Q: What does r2SCAN+rVV10 give for scheelite-type PbWO4 (space group I41/a)?
A: The volume per atom is 15 Å^3/atom.
In experiments on PbWO4 (I41/a), the volume is 14.99 Å³/atom (290 K, diffraction).

Q: What does r2SCAN give for Sr3Ga3N5 (space group P-1)?
A: The volume per atom is 15 Å^3/atom.